formula & space group & case & expt. & theory & remark & ionization energy [eV] \\
\hline
BiCuBa (110) & I41md, No. 109 & t_film = 6.6 Å & - & HSE & - & 3.69 \\
CdAg2SiSSe3 (010) & Cm, No. 8 & t_film = 12.2 Å & - & r²SCAN & - & 5.92 \\
Ba2ZnNAs & P21/m & (010) surface, 4.1 Å film & - & GGA-PBEsol & - & 2.36 \\
CaY2Se4 & Imma & (110) surface, 5.8 Å film & - & MS1 & - & 5.53 \\
ThCs2I6 (10-10) & P-3m1, No. 164 & t_film = 14.5 Å & - & HISS+SOC & - & 6.42 \\
HMnCl3 & - & In at the Mn position (In_Mn) in a sheet, substitution level 1/6 & - & r2SCAN+rVV10 & not the ground state & 5.53 \\
Ga2InP3 (100) & C2/m, No. 12 & t_film = 17.9 Å & - & HSE & - & 5.01 \\
zirconium diselenide (100) & Pca21, No. 29 & t_film = 10.0 Å & ZrSe2 (P-3m1): ionisation energy 6.12 eV (single crystal, (001) face, photoemission) & rev-vdW-DF2 & - & 4.43 \\
Bi2CaO4 (010) & Fdd2, No. 43 & t_film = 8.9 Å & - & r²SCAN & - & 5.06 \\
Sr2OTe (110) & Cmcm, No. 63 & t_film = 4.1 Å & - & r²SCAN & - & 4.00 \\
yttrium(III) selenide (10-11) & R-3c, No. 167 & t_film = 5.9 Å & - & HSE & - & 5.77 \\
HgSn2S3 (110) & I4/mmm, No. 139 & t_film = 11.5 Å & - & r²SCAN & - & 4.48 \\
AuKSe (010) & Cmcm, No. 63 & t_film = 16.3 Å & - & WC & - & 4.46 \\
Ga5InTe3Se3 & - & neutral antisite Se on the Te sublattice (Se_Te) (site 1 of 3) in a sheet, 36-atom supercell & - & r2SCAN+D3(BJ)-ATM & - & 5.52 \\
AlB2P2As (100) & C2, No. 5 & t_film = 10.3 Å & - & r2SCAN+SOC & - & 5.01 \\
Pb2SrF6 (100) & Immm, No. 71 & t_film = 8.3 Å & - & LDA & - & 6.29 \\
Cs2PoI6 (111) & Fm-3m, No. 225 & t_film = 13.5 Å & - & LDA & - & 6.10 \\
In2BaTe4 (101) & P4/nbm, No. 125 & t_film = 8.1 Å & - & GGA-PBEsol & - & 5.16 \\
silicon phosphide & - & atomically thin sheet & - & r²SCAN & - & 6.16 \\
ZrIn2Cl6 (001) & C2/m, No. 12 & t_film = 17.2 Å & - & SOGGA & - & 6.56 \\
Pt2Se3Te & Pm, No. 6 & atomically thin sheet, number of layers: 1 & - & HSE06+D3(BJ) & doubtful: this k-mesh is coarse for a metal & 5.37 \\
GaIn4PAs4 (010) & Cm, No. 8 & t_film = 6.3 Å & - & r2SCAN+rVV10 & - & 5.21 \\
LaCsTe2 (11-20) & R-3m, No. 166 & t_film = 4.7 Å & - & HSE & - & 5.30 \\
Ra2TeF2 & I4/mmm & (101) surface, 8.5 Å film & - & HSEsol & - & 2.94 \\